Calculated properties

Q: What does r2SCAN meta-GGA give for HgMg2S2Te in P3m1 (+1% uniaxial strain along [0001]) (remark: doubtful: the gap is so narrow that the bands may be crossed or inverted)?
A: The calculated smallest direct gap is 0.017 eV.

Q: What does r2SCAN meta-GGA give for Ga<sub>2</sub>O<sub>7</sub>Si<sub>2</sub> in No. 12 (-1.2% uniaxial strain along [001])?
A: The calculated smallest direct gap is 4.479 eV.

Q: What does mBJ give for K2Sb2SSe3 in P1 (at 2 GPa)?
A: The calculated smallest direct gap is 1.734 eV.

Task: estimate the HSE06 hybrid DFT result for CuInO<sub>3</sub>Pb<sub>2</sub>S in No. 129.
Answer: calculated smallest direct gap 1.385 eV and median optical excitation energy 5.803 eV

Task: estimate the HSE06 hybrid DFT result for CuLi<sub>2</sub>S<sub>4</sub>Sb in No. 7 (+2% biaxial strain in the (001) plane).
Answer: calculated smallest direct gap 2.040 eV and median optical excitation energy 6.557 eV

Q: What does DD-r²SCANH give for Bi<sub>3</sub>Li<sub>4</sub>SbSr<sub>4</sub> in No. 107?
A: The calculated smallest direct gap is 1.461 eV.

Task: estimate the HSE06 hybrid DFT result for cubic antiperovskite Ca<sub>3</sub>GeO in No. 221 (at 3 GPa).
Answer: calculated smallest direct gap 0.464 eV and median optical excitation energy 3.225 eV
Experimentally, Ca3GeO (Imma) at ambient pressure has a band gap of 0.8 eV (powder, diffuse reflectance).

Q: What does r2SCAN meta-GGA give for AgAuCl<sub>6</sub> in No. 149 (+2.25% biaxial strain in the (0001) plane, other dimensions held)?
A: The calculated smallest direct gap is 0.383 eV.